DFT results

| formula | symmetry | method | V/N [A^3/atom] | experiment |
|---|---|---|---|---|
| intermetallic Ni2PdInSn2 | Imma | PBEsol | 17.9 | - |
| Al2Sn2Se3S | Fmm2 | PBEsol | 24.8 | - |
| intermetallic PdGaSn | F-43m | PET-OMat-S (machine-learned potential) | 20.8 | - |
| Ca2Cu4Te3Se | Cm | SevenNet-l3i5+D3(BJ) (machine-learned potential) | 21.9 | - |
| CaNi2SiAs | I4mm | PBEsol | 15.3 | - |
| lithium indium sulfide (LiInS2) | P-4m2 | r²SCAN | 22.7 | LiInS2 (Pna21): volume 22.43 Å³/atom (diffraction) |
| hexagonal WC | P-6m2 | HSE06 | 10.3 | volume 10.38 Å³/atom (300 K, diffraction) |
| K2SbO3F | I4mm | PBEsol | 15.1 | - |